{"formula": "NdNi4Ag", "sg": "F-43m", "xc": "DFT-PBEsol", "min. optical phonon freq. at Γ (imag. as negative) [cm⁻¹]": 120.5}
{"formula": "Ba2H3Br", "sg": "P-3m1", "xc": "GW (G₀W₀@PBE)", "theoretical minimum vertical band gap [eV]": 3.831}
{"formula": "Sr4Br3Cl5", "sg": "Pm", "case": "+1.8% shear strain between [100] and [010]", "xc": "DFT-r2SCAN", "min. optical phonon freq. at Γ (imag. as negative) [cm⁻¹]": 30.87, "relative permittivity ε_r (electronic contribution, averaged over directions)": 2.759, "orientationally averaged refractive index in the long-wavelength limit": 1.661}
{"formula": "Mg2In3GaO8", "sg": "R-3m", "xc": "DFT (LDA)", "relative permittivity ε_r (electronic contribution, averaged over directions)": 3.925, "orientationally averaged refractive index in the long-wavelength limit": 1.981, "birefringence Δn (n_e − n_o)": 0.004}
{"formula": "Ge2S3", "sg": "C2/m", "xc": "SCAN", "remark": "doubtful: it includes the strain energy of another functional's geometry", "E_f [eV atom⁻¹]": -0.2}
{"formula": "BeCd2Se3", "sg": "Cc", "xc": "r2SCAN+D4", "remark": "doubtful: it includes the strain energy of another functional's geometry", "E_f [eV atom⁻¹]": -0.8}
{"formula": "trititanium tetranitride", "sg": "R-3m", "xc": "BEEF-vdW", "elastic modulus C44 [GPa]": 83.30, "Poisson's ratio (Voigt–Reuss–Hill average)": 0.400, "longitudinal sound speed in the polycrystalline material [km s⁻¹]": 7.537, "polycrystalline transverse sound velocity [km s⁻¹]": 3.078, "Debye temperature from elastic constants [K]": 479.4}
{"formula": "lanthanum oxytelluride", "sg": "I4/mmm", "experiment": "a = 4.113, c = 13.08 Å (diffraction)", "xc": "DFT-r2SCAN", "cell parameter a [Å]": 4.128, "lattice parameter c [Å]": 13.15, "mass density [g cm⁻³]": 6.486, "nearest-neighbor distance averaged over all atoms [Å]": 2.626}
{"formula": "Li2CdSiSe4", "sg": "I-4", "xc": "DFT-r2SCAN", "directionally averaged hole effective mass (harmonic mean) [m_0]": 1.022}
{"formula": "FeCu2Sn4", "sg": "I4/mmm", "xc": "DFT-HSE06", "electronic density of states near the Fermi level (within about 0.2 eV) [states/eV per atom]": 0.271}
{"formula": "Rb4TlBr5", "sg": "I4", "xc": "DFT-r2SCAN", "E_f [eV atom⁻¹]": -1.9}
{"formula": "TiNbAlC", "sg": "P-3m1", "xc": "DFT-r2SCAN", "E_f [eV atom⁻¹]": -0.7}